Simulation summary

In experiments on MgTa2O6 (P42/mnm), the optical gap is 4.28 eV (at an unstated temperature, from the absorption edge in transmission, on a single crystal).
Q: What does HSE06@PBE give for trirutile-type MgTa2O6?
A: The calculated bandgap is 4.81 eV.

Task: estimate the GGA-PBEsol result for the (10-10) face of Sc2InGaO6 (P-3m1, no. 164) (5.8 Å film).
Answer: valence band maximum below the vacuum level 5.93 eV

Task: estimate the HSE06@PBE result for ordered In0.25Ga0.75Se (Cm, no. 8).
Answer: calculated Eg (direct) 1.221 eV

As measured, bulk Sb2Se3 (orthorhombic, Pnma) has a band gap of 1.2 eV (0 K, approximate).
Q: What does PBE0@PBE give for a freestanding sheet of Sb2Se3 (Pnma, no. 62) (2 layers)?
A: The calculated bandgap is 1.83 eV.

Task: estimate the GGA-PBE result for the (11-20) face of MgIn2N2 (R-3m, no. 166) (8.3 Å film).
Answer: average distance from each atom to its closest neighbor 2.166 Å, slab thickness between the outermost nuclei 6.936 Å and closest atom–atom distance 2.095 Å

Task: estimate the LDA result for a Sb dopant on a Te site (site 2 of 2) in Cd7S5Te2 (Cm, no. 8) (1 in 6).
Answer: a 7.224 Å, length of lattice vector b 4.171 Å, cell parameter along the c axis 24.41 Å, average distance from the impurity site to the 4 nearest atoms 2.685 Å and relative change in mean atomic volume -0.296 %

Task: estimate the GGA-PBEsol result for Bi4PO4Cl (C2/m, no. 12) (remark: without LO-TO splitting).
Answer: highest-frequency Γ mode without LO–TO splitting 484 cm^-1

Q: What does GGA-PBEsol give for Li3NbTeS3 (R3m, no. 160)?
A: The longitudinal acoustic velocity (polycrystalline average) is 2.753 km s⁻¹, the vt (polycrystal) is 1.523 km s⁻¹ and the θD from elastic constants is 164.8 K.